Simulation summary

According to GGA-PBE, W₂Ag [Fmmm] (-0.75% uniaxial strain along [100]) has an atomic volume of 16.6 Å³/atom. At the PET-MAD-S 1.6 (machine-learned potential) level, KBBF (KBe₂BO₃F₂) [R32] shows an atomic volume of 11.7 Å³/atom. Experiment gives it a volume of 11.78 Å³/atom (diffraction). According to WC, AlB2-type tantalum diboride [P6/mmm] has an atomic volume of 9.1 Å³/atom. Measurements on it find a volume of 8.81 Å³/atom (diffraction). At the PET-OMAD-S (machine-learned potential) level, GaAl₂AsSb₂ [P3m1] shows an atomic volume of 26.8 Å³/atom. According to GGA-PBE, 6H-SiC [P63mc] has an atomic volume of 10.5 Å³/atom. Experiment gives it a volume of 10.36 Å³/atom (6-layer polytype, diffraction). At the PET-MAD-S 1.6 (machine-learned potential) level, Mo₆SnS₈ [R3̄] shows an atomic volume of 18.9 Å³/atom. In the lab, Mo6SnS8 (R-3) shows a volume of 18.54 Å³/atom (diffraction). At the PBE+D4 level, As2Te2Se [R3m] shows an atomic volume of 25.3 Å³/atom. According to LDA, chalcopyrite silver gallium disulfide has an atomic volume of 20.5 Å³/atom. In the lab, it shows a volume of 21.30 Å³/atom (diffraction). According to SCAN, SnSi5C2Ge4 [Cm] (+1.6% uniaxial strain along [100]) has an atomic volume of 18.3 Å³/atom. According to Tersoff (force field), Ge3Si [Cm] (-1.5% biaxial strain in the (001) plane) has an atomic volume of 21.5 Å³/atom. According to GGA-PBEsol, Bi₃Sb₂Te₅ [R3̄m] (at 6 GPa) has an atomic volume of 27.7 Å³/atom. According to GGA-PBEsol, Au₂In₃Sb [R3m] (-2.25% biaxial strain in the (0001) plane) has an atomic volume of 23.6 Å³/atom. At the GGA-PBE level, LiSrN [P42/mmc] shows an atomic volume of 18.3 Å³/atom. At the LDA level, Mg2ZnO3 [I4/mmm] (-1.6% uniaxial strain along [100]) shows an atomic volume of 9.1 Å³/atom. According to GGA-PBEsol, ZrTaSi [Pnma] has an atomic volume of 17.6 Å³/atom. According to GGA-PBEsol, Pb₃HfTi₂O₉ [Cmmm] (at 6 GPa) has an atomic volume of 12.3 Å³/atom. At the r2SCAN+rVV10 level, GeBi₂Te₄ [R3̄m] shows an atomic volume of 32.5 Å³/atom. In experiments on it, the volume is 29.61 Å³/atom (diffraction). According to SevenNet-l3i5 (machine-learned potential), ordered Ga₀.₅Sc₀.₅N [Pmc2₁] has an atomic volume of 13.2 Å³/atom. According to GGA-PBEsol, ordered Sn₀.₅Ge₀.₅ [R3m] (+1.5% biaxial strain in the (0001) plane) has an atomic volume of 29.3 Å³/atom. According to rigid-ion Morse (force field), CaFe2O4 [Cmcm] (+2% uniaxial strain along [001]) has an atomic volume of 10.4 Å³/atom. At the GGA-PBE level, MgCr₆Ge₆ [P6/mmm] shows an atomic volume of 14.1 Å³/atom. According to PBE+D3, w-BN [P63mc] (-1% uniaxial strain along [11-20]) has an atomic volume of 5.9 Å³/atom. In the lab, unstrained BN (F-43m) shows a volume of 5.91 Å³/atom (diffraction). At the PET-MAD-S 1.6 (machine-learned potential) level, LaTaP₂Cl₂ [R3̄m] shows an atomic volume of 23.4 Å³/atom. According to r²SCAN, PdHfO₃ [R3̄] (+1% uniaxial strain along [0001]) has an atomic volume of 12.6 Å³/atom.